| Compound | Space group | expt. | Method | Remark | Result |
|---|---|---|---|---|---|
| orthorhombic ClHMgS | Pmn21 | - | HSE | - | calculated VBM–CBM gap 4.91 eV |
| Y4GaAlSi6 | P-6m2 | - | r²SCAN | - | V/N 19.6 Å3/atom |
| TiTaRe2 | Fm-3m | - | r²SCAN | - | αV KT (r2SCAN, 300 K) 4.04 MPa/K; abs(mean αL) (r2SCAN, 300 K) 5.0 ppm/K |
| kyawthuite (BiO4Sb) | - | - | HSE | - | electronic dielectric constant 4.61; lowest zone-center optical phonon frequency 60 1/cm; highest Γ-point phonon frequency including LO–TO splitting 801 1/cm |
| thiospinel CuIr2S4 | - | volume = 17.05 Å³/atom (295 K, diffraction) | PBEsol, at 300 K with vibrations | - | atomic volume at room temperature with phonon contributions (PBEsol) 16.86 Å3/atom |
| tetragonal FSbSeSr | P4/nmm | - | r2SCAN+rVV10 | - | net magnetic moment μ 0.00 μB/atom |
| trigonal O6SiSrTe | P312 | - | r²SCAN | - | static k value 8.7 |
| AlICl6 | P21 | AlICl6 (monoclinic): density = 2.64 g/cm³ (single crystal, X-ray density, single-crystal X-ray diffraction) | r2SCAN+D4 | - | D_calc 2.61 g cm⁻³; formation energy ΔEcp relative to the most competing phases 4 meV/atom |
| rhombohedral CF7N | R3m | - | BSE on r2SCAN | - | linear dichroism in N K-edge XAS 12.026 Mb; BSE core-exciton binding energy of the first N K-edge peak 9.8 eV |
| orthorhombic AgLiMoO4 | Imma | - | r²SCAN | - | electronic dielectric constant 4.30; min. optical phonon freq. -95 1/cm; highest Γ-point phonon frequency including LO–TO splitting 897 1/cm |
| hexagonal PbSe2Ta | P-6m2 | volume = 23.96 Å³/atom (diffraction) | r2SCAN+rVV10 | - | V/N 24.1 Å3/atom |
| tetragonal BaCs4I6 | P4/mmm | - | r2SCAN+rVV10 | without LO-TO splitting | highest optical phonon frequency at Γ 96 1/cm |